DFT results

According to optPBE-vdW, SnTe (R-3m) (+1.5% biaxial strain in the (0001) plane) has a computed band gap of 0.00 eV. In experiments on unstrained SnTe (rock salt, Fm-3m), the band gap is 0.18 eV.
At the GGA-PBEsol level, rhombohedral Mo3CrNb2 (R-3m, No. 166) shows a volume of 15.9 Å³/atom.
According to EV93, alpha-Ga2O3 has a computed smallest direct gap of 3.435 eV. As measured, Ga2O3 (R-3c) has a smallest direct gap of 5.3 eV (α (corundum)).
According to r²SCAN, trigonal AlCaGeH (P3m1, No. 156) has a volume of 17.7 Å³/atom.
According to r²SCAN, AuIn2 (Fm-3m) (remark: without LO-TO splitting) has a highest zone-center phonon frequency of 118 cm-1.
According to GGA-PBEsol, rhombohedral AcCsTeSe (R3m, No. 160) (uniaxially strained by +0.5% along [11-20]) has a lowest optical phonon at the zone centre (negative if imaginary) of 46.65 cm⁻¹, a mean electronic relative permittivity of 5.536 and a long-wavelength refractive index (mean over directions) of 2.353.
According to r2SCAN-L, monoclinic Bi2CdTe2Se2 (C2, No. 5) has a hole mass (harmonic mean over directions) of 0.547 m_e.
According to GGA-PBEsol, rhombohedral AlMo3Zr3Ta (R3, No. 146) has a density of states within about 0.2 eV of the Fermi level of 1.012 states/eV per atom, a shear modulus (Hill average) of 57.63 GPa, a Young's modulus (Hill average) of 154.5 GPa, an elastic constant C11 of 234.5 GPa, an elastic constant C12 of 122.9 GPa and an elastic constant C13 of 124.8 GPa.
According to PET-OMAD-S (machine-learned potential), B1 GaN (uniaxially strained by +1% along [001]) has an energy relative to the unstrained cell of 0.706 meV/atom and a uniaxial stress, positive in tension of 2.337 GPa.
According to r2SCAN+D3(BJ), rhombohedral TiSiC2 (R3m, No. 160) (remark: without LO-TO splitting) has a highest zone-center phonon frequency of 838 cm-1.
According to LDA, orthorhombic PtGe2 (Pnnm, No. 58) has a volume of 17.3 Å³/atom. In the lab, it shows a volume of 17.39 Å³/atom (diffraction).
According to HSE, cubic TiHf3N (Pm-3m, No. 221) has a computed band gap of 0.00 eV.
At the rev-vdW-DF2 level, tetragonal In2AuTi (P4/mmm, No. 123) shows a density of states within about 0.2 eV of the Fermi level of 0.567 states/eV per atom and a mean Fermi velocity of 4.250 10⁵ m/s.
At the GGA-PBEsol level, tetragonal InFrO2 (I-42d, No. 122) shows a lattice constant a of 6.358 Å, a lattice constant c of 8.424 Å, a density of 7.214 g/cm³ and a mean distance to the nearest neighbour of 2.312 Å.
At the r²SCAN level, tetragonal AlP (P42/mnm, No. 136) (uniaxially strained by -1.5% along [001]) shows a volume of 21.3 Å³/atom.
At the LDA (VWN) level, cubic AlCaNaH6 (F-43m, No. 216) shows a mean electron effective mass of 0.52 m_e.
At the WC level, trigonal AlWTiC (P-3m1, No. 164) shows a computed band gap of 0.00 eV.
According to HSE12s, cubic ZnMgLi2 (Fm-3m, No. 225) has a computed band gap of 0.00 eV.
At the r²SCAN level, orthorhombic SnCa3F2 (Cmcm, No. 63) (ε_biax = +1.6% in the (001) plane) shows a volume of 23.4 Å³/atom.
According to r²SCAN, rhombohedral VAg3S3Se (R3m, No. 160) (remark: doubtful) has a mean electron effective mass of 3.98 m_e.
According to vdW-DF3-opt2, Sc2CuAl (Amm2) has a formation energy of -0.33 eV/atom.
At the r²SCAN level, rhombohedral NbKO3 (R-3, No. 148) shows a lowest optical phonon at the zone centre (negative if imaginary) of 116.8 cm⁻¹, a mean electronic relative permittivity of 3.589, a long-wavelength refractive index (mean over directions) of 1.894 and a birefringence (extraordinary less ordinary index) of -0.322. When NbKO3 (Amm2) is measured, the electronic permittivity is 4.69 and the refractive index is 2.21 (single crystal). When NbKO3 (orthorhombic, Amm2) is measured, the size of the birefringence is 0.1323 (single crystal, at 1064 nm).
At the rVV10 level, monoclinic W2ZrO8 (C2/m, No. 12) shows a computed band gap of 3.44 eV. As measured, W2ZrO8 (P213) has an optical gap of 4.0 eV (at an unstated temperature).
At the GGA-PBEsol level, monoclinic W3CrV8 (C2/m, No. 12) shows a longitudinal speed of sound in a polycrystal of 5.594 km/s, a transverse speed of sound in a polycrystal of 2.572 km/s and an elastic Debye temperature of 362.3 K.